compound	symmetry	system	measured	functional	remark	result
Ca2FeReO6	P21/c	(010) surface, 5.5 Å film	-	vdW-DF2	-	largest atomic spin magnetic moment 3.042 μB
RuSrTeO₆	P312, No. 149	-	-	LDA	-	largest atomic spin magnetic moment 1.408 μB
hcp Sn	P63/mmc	(11-20) surface, 10.1 Å film	bulk Sn (Fd-3m): band gap 0 eV (at an unstated temperature)	HSE03+SOC	-	computed E_gap 0.00 eV
Pb4Cd3SnSe8	Pm	neutral Pb vacancy (site 3 of 4), 32-atom cell, from the pure elements	-	r2SCAN	-	formation energy E_f 1.92 eV
Cd3Zn2Te3Se2	Cm	-	-	HSE06	-	bulk modulus B 46 GPa
BiIn	P4/nmm, No. 129	-	a = 4.991, c = 4.776 Å (single crystal, single-crystal X-ray diffraction)	PBEsol	-	lattice parameter along the a axis 4.900 angstrom; unit-cell parameter c 4.879 angstrom
Hf₃N(11-20) surface	P6₃22, No. 182	t_film = 13.8 Å	-	HSE06	-	computed E_gap 0.00 eV
CdPb₂S₃(001) surface	Immm, No. 71	t_film = 6.1 Å	-	LAK	-	electron affinity (EA) 4.29 eV
PtCoGe	P3m1	(11-20) surface, 4.0 Å film	-	BEEF-vdW	-	electron work function 4.88 eV
W2SnS5Te	Cm	-	-	MS-PBEl	-	electron effective mass m* 1.39 m0
Sn₃Sb₂As	I4/mmm, No. 139	-	-	PET-OMAD-S (machine-learned potential)	-	bulk modulus B 58 GPa
Mg2Zn2S3Te	Cm	-	-	HSE06	-	lattice parameter along the a axis 13.40 angstrom; lattice constant b 4.034 angstrom; unit-cell parameter c 7.068 angstrom; theoretical density 3.561 g/cm³; average distance from each atom to its closest neighbor 2.423 angstrom; lattice angle β of the conventional cell 100.3 degrees
double perovskite ZrLa₂MgO₆	-	-	-	HSE06	-	formation energy -3.44 eV atom⁻¹
ZnPd₄Sc₅	P4/mmm, No. 123	neutral Sc-on-Zn antisite (Sc_Zn), supercell size: 40 atoms, reference: pure elements	-	PBEsol	-	formation energy E_f 1.66 eV
Au₂Sr₂Ba₅	P-3m1, No. 164	neutral interstitial O (Oᵢ), 36-atom supercell	-	r2SCAN	-	greatest distance moved by any host atom 0.406 angstrom
Pt₇Ti	C2/m, No. 12	Zr on the Ti site (Zr_Ti), site fraction 1/4	-	HISS	-	electronic density of states near the Fermi level (within about 0.4 eV) 0.571 states/eV per atom
GaAl₂InAs₂P₂	Pmm2, No. 25	-	-	PBEsol	-	volume per atom 22.7 Å³/atom
CuAg₃	P4/nmm, No. 129	Zn on the Ag site (Zn_Ag) (site 3 of 3), site fraction 1/24	-	optPBE-vdW	-	electronic density of states near the Fermi level (within about 0.4 eV) 0.294 states/eV per atom
ReFeSr₂O₆(100) surface	I4/m, No. 87	t_film = 5.5 Å	-	BLYP	-	magnetic moment 0.31 μB/atom
InAlGa₁₀Sb₈As₄	P1, No. 1	-	-	r2SCAN	doubtful: the gap is so narrow that the bands may be inverted	electron effective mass m* 0.03 m0
PtAcI	-	neutral Pt vacancy (V_Pt) in a sheet, 24-atom supercell	-	r2SCAN+rVV10	-	ionization potential (IP) 4.30 eV
RhAg2F8	C2/m	(100) surface, 9.6 Å film	-	r2SCAN	-	electronic density of states near the Fermi level (within about 0.2 eV) 0.443 states/eV per atom; spin polarization near the Fermi level -59.55 %; largest atomic spin magnetic moment 1.093 μB
Sc₁₀Ge₄N₃	I4/mmm, No. 139	neutral Ge vacancy (V_Ge) (12-fold site), 34-atom supercell	-	r2SCAN	-	average outward breathing displacement of the defect's nearest neighbours 0.032 angstrom; greatest distance moved by any host atom 0.052 angstrom
Sc3RhCo2Ge3	Amm2	-	-	PET-OMat-S (machine-learned potential)	-	lowest zone-center optical phonon frequency (negative if imaginary) 85.91 1/cm
AlAuHf(11-20) surface	P6₃/mmc, No. 194	t_film = 8.9 Å	-	PBEsol	-	surface energy σ 1.81 J/m^2
PdNiLa₄N₄	Cmmm, No. 65	-	-	PBEsol	-	bulk modulus B 122 GPa
Pd2Ni3	R-3m	-	-	r2SCAN+rVV10	-	magnetic moment 0.58 μB/atom
InZrSeS	R3m, No. 160	-	-	HSE06	-	electronic density of states near the Fermi level (within about 0.2 eV) 0.421 states/eV per atom; mean Fermi velocity ⟨v_F⟩ 5.108 10⁵ m/s
NbRbS₃(110) surface	Cmc2₁, No. 36	t_film = 12.2 Å	-	AM05	-	electron affinity (EA) 4.06 eV
ZnAg₂Sc(110) surface	P4mm, No. 99	t_film = 11.7 Å	-	PBEsol	-	electronic density of states near the Fermi level (within about 0.2 eV) 0.602 states/eV per atom
Cd₆SSe₃Te₂	Pm, No. 6	neutral Se-on-Te antisite (Se_Te) (site 1 of 2), supercell size: 24 atoms, reference: pure elements	-	SCAN	doubtful: it includes the strain energy of another functional's geometry	formation energy E_f -0.49 eV
Al₅Ru	I4/mcm, No. 140	neutral Al vacancy (V_Al) (2-fold site), 24-atom supercell	-	LDA	-	electronic density of states near the Fermi level (within about 0.4 eV) 0.491 states/eV per atom